First-principles data

revPBE0+SOC run on ThCdNAs (space group R-3m, no. 166) finished: V/N = 21.1 Å³/atom
r2SCAN+rVV10 run on V2Co3 (space group I4/mmm), at 8 GPa finished: V/N = 11.0 Å³/atom
DFT (r2SCAN) run on ordered Ba0.5Sr1.5CoPdN (space group Fmmm, no. 69) finished: V/N = 20.8 Å³/atom
r2SCAN+rVV10 run on Ti3ReNi2 (space group P4/mmm, no. 123), uniaxial strain ε = -3% along [100] finished: V/N = 13.7 Å³/atom
hybrid DFT (HSE06) run on Hf2MoN (space group Immm, no. 71) finished: V/N = 16.1 Å³/atom
MACE-MPA-0 (machine-learned potential) run on Sc2GaZr3N6 (space group C2/m, no. 12) finished: V/N = 11.6 Å³/atom
PET-OMat-S (machine-learned potential) run on Mn4Fe2GeSi (space group P-4m2), at 8 GPa finished: V/N = 10.9 Å³/atom
PET-OMAD-S (machine-learned potential) run on cubic AlAs finished: V/N = 22.9 Å³/atom; vs experimental value: volume 22.67 Å³/atom (diffraction)
PET-OMat-S (machine-learned potential) run on Na2SeO4 (space group I-42m, no. 121) finished: V/N = 18.3 Å³/atom; vs experimental value: Na2SeO4 (Fddd): volume 13.94 Å³/atom (diffraction)
HISS run on ScIrCo4 (space group F-43m, no. 216) finished: V/N = 13.6 Å³/atom
DFT (r2SCAN) run on HfRhPtIn (space group I-4m2, no. 119) finished: V/N = 17.0 Å³/atom
LAK run on Al2B3N5 (space group R3m, no. 160), pressure: 5 GPa finished: V/N = 7.6 Å³/atom
DFT (r2SCAN) run on Mg2Sb2SeS3I2 (space group Cm, no. 8) finished: V/N = 26.4 Å³/atom
DFT-PBEsol run on Y3InN (space group Pm-3m, no. 221) finished: V/N = 21.6 Å³/atom
PET-OMAD-S (machine-learned potential) run on IrB (space group I41md, no. 109) finished: V/N = 10.5 Å³/atom
r2SCAN+D3(BJ) run on N3Cl (space group Cmc21, no. 36) (remark: doubtful) finished: V/N = 17.0 Å³/atom
DFT-PBEsol run on CsLiSnBr2Cl4 (space group C2, no. 5) finished: V/N = 32.9 Å³/atom
PET-OMAD-S (machine-learned potential) run on PdZn3 (space group I4/mmm, no. 139) finished: V/N = 13.6 Å³/atom
GAM run on Ba2ZnO2ClBr (space group I4mm) finished: V/N = 23.0 Å³/atom
MACE-MPA-0+D3(BJ) (machine-learned potential) run on MgZrN2 (space group R-3m, no. 166), (0001) plane strained biaxially by +2% finished: V/N = 11.7 Å³/atom
DFT (r2SCAN) run on ScGaAlN3 (space group Imm2, no. 44), (001) plane strained biaxially by -2% finished: V/N = 9.5 Å³/atom
HSE06+D3 run on ScAlCl6 (space group C2, no. 5) finished: V/N = 25.1 Å³/atom
HSEsol run on Li2AuCl (space group Fm-3m, no. 225) finished: V/N = 17.6 Å³/atom
non-SCC DFTB (tight binding) run on 15R-SiC, (11-20) plane strained biaxially by -0.8% finished: V/N = 10.4 Å³/atom; vs experimental value: unstrained SiC (P3m1): volume 10.34 Å³/atom (diffraction)
SevenNet-l3i5 (machine-learned potential) run on Sc3HfSn2C2 (space group P3m1, no. 156) finished: V/N = 18.3 Å³/atom
r2SCAN+D3(BJ) run on NaHClBr (space group Cm), +1.5% biaxial strain in the (100) plane finished: V/N = 22.4 Å³/atom
DFT-PBEsol run on Al5Si (space group Cmmm) finished: V/N = 15.8 Å³/atom
DFT (LDA) run on NbCo2Cu (space group Fm-3m, no. 225), (001) plane strained biaxially by +1.5% finished: V/N = 11.7 Å³/atom
DFT (r2SCAN) run on ordered AlP0.5As0.5 (space group P-4m2, no. 115), (110) plane strained biaxially by -3% finished: V/N = 20.9 Å³/atom
DFT (LDA) run on Sc2CoAg (space group P4/mmm, no. 123), pressure: 1.5 GPa finished: V/N = 16.1 Å³/atom
hybrid DFT (HSE06) run on epsilon-In2S3, (10-10) plane strained biaxially by +1% finished: V/N = 22.4 Å³/atom; vs experimental value: unstrained In2S3 (R-3c): volume 21.83 Å³/atom (diffraction)
SevenNet-0 (machine-learned potential) run on fluorite-type PtGa2 (space group Fm-3m, no. 225), uniaxial strain ε = +1% along [001] finished: V/N = 18.0 Å³/atom; vs experimental value: unstrained PtGa2 (Fm-3m): volume 17.21 Å³/atom (diffraction)